Computed values

Formula; Symmetry; System; experimental value; Functional; Result
Sc4ZrTaCo6; I4/mmm; -; -; r2SCAN; "lattice constant a 4.441 Å; c lattice constant 18.94 Å; crystal density 7.163 g/cc; average nearest-neighbor distance ⟨d_NN⟩ 2.683 Å"
CsAuSe2; P4/mbm; at 1.5 GPa; -; HSE06; "lattice constant a 8.188 Å; c lattice constant 3.727 Å; crystal density 6.485 g/cc; average nearest-neighbor distance ⟨d_NN⟩ 2.773 Å; shortest center-to-vertex distance in the Au coordination polyhedron 2.475 Å; longest Au bond length in the first coordination shell 2.475 Å"
μ-Nb6Co7; -; -; -; PBEsol; "lattice constant a 4.808 Å; c lattice constant 25.68 Å; crystal density 9.399 g/cc; average nearest-neighbor distance ⟨d_NN⟩ 2.502 Å; shortest center-to-vertex distance in the Nb coordination polyhedron 2.613 Å; longest Nb bond length in the first coordination shell 3.083 Å"
K4CdAs2; R-3m; -; a = 5.797, c = 27.724 Å (diffraction structure determination); HSE06; "lattice constant a 5.821 Å; c lattice constant 27.95 Å; crystal density 2.543 g/cc; average nearest-neighbor distance ⟨d_NN⟩ 3.003 Å"
InGa2AlP4; I-4; -; -; HSE06; "lattice constant a 5.575 Å; c lattice constant 11.12 Å; crystal density 3.894 g/cc; average nearest-neighbor distance ⟨d_NN⟩ 2.389 Å"
Pd6AuCu; P4/mmm; +2.4% strain applied along the [001] axis; -; r2SCAN; "lattice constant a 3.868 Å; c lattice constant 7.968 Å; crystal density 12.52 g/cc; average nearest-neighbor distance ⟨d_NN⟩ 2.722 Å; shortest center-to-vertex distance in the Cu coordination polyhedron 2.718 Å; longest Cu bond length in the first coordination shell 2.735 Å"
HgCN2 (mercury(II) cyanamide); P21/c; at 8 GPa; HgCN2 (P21/c): a = 5.552 Å (diffraction by Liu et al., on the paper's own axes); r²SCAN+rVV10; "lattice constant a 5.427 Å; b 7.024 Å; c lattice constant 5.902 Å; crystal density 7.825 g/cc; average nearest-neighbor distance ⟨d_NN⟩ 1.435 Å; shortest center-to-vertex distance in the Hg coordination polyhedron 2.093 Å"
PbZn4Se5; I4/mmm; -; -; r2SCAN; "lattice constant a 3.968 Å; c lattice constant 26.94 Å; crystal density 6.761 g/cc; average nearest-neighbor distance ⟨d_NN⟩ 2.598 Å"
Lu3NiGa2Al3; P-62m; -; -; r2SCAN; "lattice constant a 6.755 Å; c lattice constant 4.163 Å; crystal density 8.114 g/cc; average nearest-neighbor distance ⟨d_NN⟩ 2.674 Å"
Fe3B (triiron boride); Pnma; +1.5% strain applied along the [001] axis; "Fe3B (Pnma): a = 5.43, b = 6.66, c = 4.45 Å (polycrystal, X-ray and electron diffraction, on the paper's own axes); unstrained Fe3B (tetragonal, I-4): density = 7.3 g/cm³"; PBEsol; "lattice constant a 5.221 Å; b 6.492 Å; c lattice constant 4.385 Å; crystal density 7.971 g/cc; average nearest-neighbor distance ⟨d_NN⟩ 2.046 Å; shortest center-to-vertex distance in the B coordination polyhedron 2.029 Å"
Hf6CoGa2; P-62m; at 4 GPa; -; r2SCAN; "lattice constant a 7.638 Å; c lattice constant 3.282 Å; crystal density 12.71 g/cc; average nearest-neighbor distance ⟨d_NN⟩ 2.702 Å; shortest center-to-vertex distance in the Co coordination polyhedron 2.517 Å; longest Co bond length in the first coordination shell 2.517 Å"
Ta2Nb2VN5; P-6m2; -; -; r2SCAN; "lattice constant a 2.915 Å; c lattice constant 14.17 Å; crystal density 10.65 g/cc; average nearest-neighbor distance ⟨d_NN⟩ 2.191 Å; shortest center-to-vertex distance in the V coordination polyhedron 2.132 Å; longest V bond length in the first coordination shell 2.132 Å"